rhombohedral Nb3Ru4Sn (space group #166) by LDA (remark: doubtful: it includes the strain energy of another functional's geometry) => enthalpy of formation -0.18 eV per atom
orthorhombic Ta6MoW4Ir (space group #44) by SevenNet-l3i5 (machine-learned potential) => enthalpy of formation -0.23 eV per atom
Cs4Ag2PBi (space group Amm2) by MACE-MPA-0 (machine-learned potential) => enthalpy of formation -0.29 eV per atom
orthorhombic Mg4La4BiSb3O2 (space group #38) by r²SCAN+D3(BJ)-ATM => enthalpy of formation -1.51 eV per atom
tetragonal Ni4BGe (space group #123) by PET-OMat-S (machine-learned potential) => enthalpy of formation -0.17 eV per atom
tetragonal RuPtAl2 (space group #123) by RPA@r²SCAN => enthalpy of formation -0.96 eV per atom
D022 VPt3 (space group I4/mmm) by r²SCAN+rVV10 => enthalpy of formation -0.51 eV per atom; vs expt.: formation enthalpy -110 kJ/mol (direct synthesis calorimetry at 1473 K)
rhombohedral Ga2Al2As3Sb (space group #160) by MS2 => enthalpy of formation -0.35 eV per atom
orthorhombic Ru3CoAl4 (space group #65) by HSE06 (remark: doubtful: it includes the strain energy of another functional's geometry) => enthalpy of formation -0.76 eV per atom
trigonal Cs2UI6 (space group #164) by r2SCAN => enthalpy of formation -1.64 eV per atom
Lu2ScCuO6 (space group P-1) by r2SCAN => enthalpy of formation -3.08 eV per atom
trigonal NaCdInCl6 (space group #149) by HSE06 (remark: doubtful: it includes the strain energy of another functional's geometry) => enthalpy of formation -1.38 eV per atom
orthorhombic In2Au4SbBi (space group #69) by SCAN+rVV10 (remark: doubtful: it relaxed to a cell whose proportions differ from the given one's by over 8%) => enthalpy of formation -0.17 eV per atom
tetragonal SrSc2TiO6 (space group #123) by MACE-MPA-0 (machine-learned potential) => enthalpy of formation -2.69 eV per atom
trigonal Ag8Li (space group #164) by SevenNet-l3i5 (machine-learned potential) => enthalpy of formation -0.04 eV per atom
monoclinic La3GeS2 (space group #15) by r2SCAN => enthalpy of formation -2.02 eV per atom
Pb5Se4Te (space group P-3m1) by PET-OMat-S (machine-learned potential) => enthalpy of formation -0.45 eV per atom
tetragonal YSc2InAs (space group #123) by mBEEF => enthalpy of formation -0.67 eV per atom
tetragonal CsTl2OCl (space group #127) by MACE-MPA-0 (machine-learned potential) => enthalpy of formation -0.98 eV per atom
triclinic Cu4TeSeS6 (space group #1) by r2SCAN => enthalpy of formation -0.12 eV per atom
In3Al3N2As4 (space group P3m1) by MACE-MPA-0 (machine-learned potential) => enthalpy of formation -0.16 eV per atom
monoclinic Mg5Y (space group #12) by r2SCAN => enthalpy of formation -0.02 eV per atom
monoclinic Cu2InGaSe2Te2 (space group #5) by PBEsol => enthalpy of formation -0.32 eV per atom
tetragonal Ni5Ag4 (space group #139) by r2SCAN => enthalpy of formation 0.27 eV per atom
tetragonal MnFePd2 (space group #139) by r2SCAN (remark: not the ground state) => enthalpy of formation -0.25 eV per atom
orthorhombic HfS5 (space group #63) by rev-vdW-DF2 => enthalpy of formation -0.84 eV per atom
monoclinic ordered Hf1.5Ti0.5O (space group #12) by PBEsol => enthalpy of formation -1.82 eV per atom
La2SnO2 (space group I4/mmm) by HSE06 => enthalpy of formation -2.63 eV per atom
rhombohedral Hf2ZrN2 (space group #160) by LDA => enthalpy of formation -1.84 eV per atom
tetragonal ordered YAs0.5Sb0.5 (space group #123) by r²SCAN+rVV10 (remark: doubtful: it includes the strain energy of another functional's geometry) => enthalpy of formation -1.57 eV per atom
Ba2Zn7Tl (space group P-4m2) by PET-OMat-S (machine-learned potential) => enthalpy of formation -0.18 eV per atom
Ge8H26Al2N4 (space group P-1) by mBEEF (remark: doubtful: it includes the strain energy of another functional's geometry) => enthalpy of formation -0.05 eV per atom